DFT results

Compound	Symmetry	Method	Computed widest gap near the Fermi level [eV]	Computed gap between filled and empty levels [eV]	experimental value
ordered In0.5Ga0.5N	No. 115	HSE06 hybrid DFT	1.357	1.357	In0.5Ga0.5N (alloy, wurtzite, P63mc): band gap 1.75 eV (film, 295 K, optical absorption)